Mn2Cu2Cd2AlIn [P4mm], (2+2) SL | DFT-PBEsol | computed energy band gap: 0.00 eV
CdZnAsI [R3m] | AM05 (remark: doubtful: so small a gap may close between the k-points) | computed energy band gap: 0.02 eV
MoRe3 [P-6m2] | MS2 | computed energy band gap: 0.00 eV
Cs2IBr [P4/mmm], 1 + 1 superlattice | B3LYP | computed energy band gap: 5.48 eV
AgAuYTlO4 [P-6m2], 2 + 2 superlattice | HSE03 | computed energy band gap: 0.00 eV
Ge2SnSiO8 [P1], 2 + 2 superlattice | HSE03 | computed energy band gap: 4.49 eV
FeMnB2 [Pmn2_1] | TPSS | computed energy band gap: 0.00 eV
ordered AlSe0.5S0.5, sheet, parallel-stacked bilayer, Se on top of S | PW91 | computed energy band gap: 1.80 eV
Sn2Ge2SSeTe2 [Pm], 2 + 2 superlattice | GW (G0W0@PBEsol) | computed energy band gap: 0.54 eV
CuGaSeS [I212121], 1 + 1 superlattice | DFT-PBEsol | computed energy band gap: 0.23 eV [lab value: CuGaSeS (I-42d): optical gap 1.92 eV (absorption)]
ScVSi2 [Pmn2_1] | TPSS | computed energy band gap: 0.00 eV
ordered PtGe0.25Si0.75 [Pm] | DFT-PBEsol | computed energy band gap: 0.00 eV
ordered GaTe0.5Se0.5, sheet, bilayer, 180° twist, Te on top of Ga | DFT (LDA) | computed energy band gap: 0.90 eV
GeSSe, sheet, 2L, θ = 180°, Se atop Se | HSE03 | computed energy band gap: 0.46 eV
Cd3SSeTe [Cm] | DFT-HSE06 | computed energy band gap: 1.28 eV
Pb2CSn [P3m1] | DFT-r2SCAN | computed energy band gap: 0.00 eV
Pd2SiGe [Pmc21], 1 + 1 superlattice | WC | computed energy band gap: 0.00 eV
CoNiAsP [P-3m1], (2+2) SL | DFT-r2SCAN | computed energy band gap: 0.00 eV
InScGaAlO6 [R3], (2+2) SL | DFT-PBEsol | computed energy band gap: 2.92 eV
tungsten sulfoselenide [P3m1], (3+3) SL | GFN1-xTB (tight binding) | computed energy band gap: 1.45 eV [lab value: WSeS (R3m): optical gap 1.77 eV (film, 1 layer, 295 K, micro-photoluminescence peak)]
Cd2PCl [P3m1] | rSCAN | computed energy band gap: 0.00 eV
In2ScGaN4 [P3m1], 2 + 2 superlattice | DFT-r2SCAN | computed energy band gap: 1.15 eV
InGaAl2P4 [Pm], (2+2) SL | HSEsol | computed energy band gap: 1.94 eV
YBiO2Cl2 [P4mm], (1+1) SL | GW (G0W0@PBE) | computed energy band gap: 4.14 eV